r2SCAN+rVV10 predicts that wurtzite cadmium selenide has a volume per atom of 28.4 Å³/atom. Measurements on it find a volume of 28.05 Å³/atom (diffraction).
r2SCAN+rVV10 predicts that cesium tin chloride (CsSnCl₃) [Pna2₁, #33] has a volume per atom of 33.6 Å³/atom. Experiment gives CsSnCl3 (Pm-3m) a volume of 33.35 Å³/atom (diffraction).
r2SCAN meta-GGA gives HoCoSb [F-43m] a modulus of elasticity in shear of 54 GPa and an E of 134 GPa.
r2SCAN meta-GGA predicts that Ga2 O7 Ti2 [C2/m, #12] has a modulus of elasticity in shear of 66 GPa and an E of 174 GPa.